First-principles data

Q: What does DFT (r2SCAN) give for Cu2AlBS4 [Aem2]?
A: The volume is 16.2 Å³/atom.

Task: estimate the DFT (r2SCAN) result for La3YLu2O9 [P3m1] (+1.5% uniaxial strain along [0001], other dimensions held).
Answer: calculated smallest direct gap 4.295 eV

Task: estimate the TASK result for beta-gallium monosulfide.
Answer: calculated smallest direct gap 3.142 eV
When it is measured, the smallest direct gap is 3.05 eV (hexagonal).

Q: What does r2SCAN-L give for tetragonal Ta4Mo3 intermetallic [I4/mmm] (under uniaxial strain of +2% in the [100] direction)?
A: The density of states within about 0.2 eV of the Fermi level is 0.868 states/eV per atom, the energy relative to the unstrained cell is 4.012 meV/atom and the uniaxial stress, positive in tension is 4.407 GPa.

Q: What does hybrid DFT (HSE06) give for Ge4SeTe3 [Cm]?
A: The formation energy is -0.08 eV/atom.

Task: estimate the DFT (r2SCAN) result for tetragonal Ba2Ag4In3Ga intermetallic [P-4m2] (under uniaxial strain of +0.5% in the [110] direction).
Answer: density of states within about 0.2 eV of the Fermi level 0.644 states/eV per atom, energy relative to the unstrained cell 0.028 meV/atom and uniaxial stress, positive in tension 0.112 GPa

Q: What does DFT-PBEsol give for orthorhombic Ge3Sn2SeTe4 [Imm2]?
A: The volume is 27.3 Å³/atom.

Task: estimate the MACE-MPA-0 (machine-learned potential) result for CsLiHg4Bi2 [P3m1].
Answer: bulk modulus 11 GPa

Task: estimate the SevenNet-0 (machine-learned potential) result for tetragonal MnRu2PtNi4 intermetallic [P4/mmm].
Answer: bulk modulus 210 GPa

Q: What does DFT (r2SCAN) give for Ti4NbW3Cu4 [P-1] (at 5 GPa)?
A: The volume is 14.4 Å³/atom.

Q: What does hybrid DFT (HSE06) give for hexagonal ZrPo [P6_3/mmc] (under uniaxial strain of +1% in the [1-100] direction) (remark: without LO-TO splitting)?
A: The highest zone-center phonon is 177 cm-1.

Task: estimate the MACE-MPA-0 (machine-learned potential) result for tetragonal strontium lead molybdenum oxide (SrPbMo2O8) [I-4] (under uniaxial strain of -1.6% in the [001] direction).
Answer: volume 15.5 Å³/atom

Task: estimate the vdW-DF3-opt2 result for RuCuZn2 [R-3m].
Answer: density of states within about 0.2 eV of the Fermi level 0.547 states/eV per atom and mean Fermi velocity 4.684 10⁵ m/s

Task: estimate the DFT-PBEsol result for tetragonal Fe4Co2SiGe [P-4m2].
Answer: volume 10.9 Å³/atom

Q: What does PET-OMat-S (machine-learned potential) give for tetragonal Li3NbO4 (trilithium niobate) [I4/mmm]?
A: The volume is 9.2 Å³/atom.
When Li3NbO4 (C2/m) is measured, the volume is 9.39 Å³/atom (20 K, diffraction).

Q: What does DFT (r2SCAN) give for tetragonal Tl4CdHgSi2Te8 [P-42m]?
A: The hole mass (harmonic mean over directions) is 0.605 m_e and the median energy of the optical transitions is 3.688 eV.